We ran DFT (PBEsol) on the tetragonal Ti2Ru3Ga (110) surface (space group P4/mmm) (thickness t = 8.6 Å) and found that its surface energy is 2.58 J m-2.
When a neutral Sc-on-Ga antisite (site 1 of 2) in ScInGaN3 (space group Cm) (36-atom cell, from the pure elements) is calculated with HSE06 hybrid DFT (remark: doubtful: it includes the strain energy of another functional's geometry), the energy of formation is -2.83 eV.
When monoclinic MgZnCdS2Se (space group Cc) is calculated with mTASK, the electron effective mass is 0.29 m₀.
When kusachiite (copper bismuth oxide) is calculated with AM05 (remark: not the ground state; doubtful: the moment doesn't fit the electron count, so bands are partly filled on this k-mesh), the max. atomic spin moment ms is 0.442 μB. Measurements on Bi2CuO4 (P4/ncc) find an ordered moment of 0.85 μB (for Cu, by neutron diffraction).
When Ag3AsO4 (space group P-43n) is calculated with DFT (PBEsol), the theoretical band gap is 0.00 eV. Experiment gives Ag3AsO4 (P-43n) a band gap of 1.6 eV (powder).
When orthorhombic HgZnSn2Sb4 (space group Ama2) is calculated with HSE06 hybrid DFT (remark: doubtful: it includes the strain energy of another functional's geometry), the ΔHf is -0.04 eV per atom.
We ran r2SCAN meta-GGA on the tetragonal YNiP2 (100) surface (space group I-4m2) (thickness t = 5.7 Å) and found that its mean nearest-neighbour (NN) spacing is 2.338 angstrom, its extent of the slab's atomic coordinates along the surface normal is 3.901 angstrom and its shortest interatomic contact is 2.141 angstrom.
When tetragonal Pt5Zn (space group P4/mmm) is calculated with r2SCAN+SOC, the density of states within about 0.4 eV of the Fermi energy is 0.965 states/eV per atom.
When a neutral Au vacancy (next to 1 Ag and 6 Ba) in Ba6PdAu2Ag (space group R3) (30-atom cell) is calculated with r2SCAN meta-GGA, the density of states within about 0.4 eV of the Fermi energy is 0.720 states/eV per atom.
When a Nb dopant on a Ti site (next to 6 N) in trigonal TiMoCN (space group P-3m1) (1 in every 8 substituted) is calculated with HSE06 hybrid DFT, the substitution energy is 1.10 eV.
When an Al dopant on a Ni site in tetragonal BaTiNiP2 (space group I-4m2) (1 in every 5 substituted) is calculated with r2SCAN meta-GGA, the cell length a is 3.942 angstrom, the lattice parameter c is 13.18 angstrom, the average distance from the dopant site to its 4 nearest neighbors is 2.478 angstrom and the ΔV/V (per-atom volumes) is 1.371 %.
We ran HSE06 hybrid DFT on the (10-11) surface of SnGe (space group P63/mmc) (10.9 Å film, hydrogen-capped) and found that its theoretical Eg (direct) is 1.119 eV.